Simulation summary

LiNb2O5 (#63) by r2SCAN meta-GGA → computed energy gap 0.00 eV
Bi2ClLaO4 (#123) by HSE06 hybrid DFT → computed energy gap 2.20 eV [experimental value: Bi2ClLaO4 (P21/c): band gap = 2.79 eV (powder, optical absorption edge)]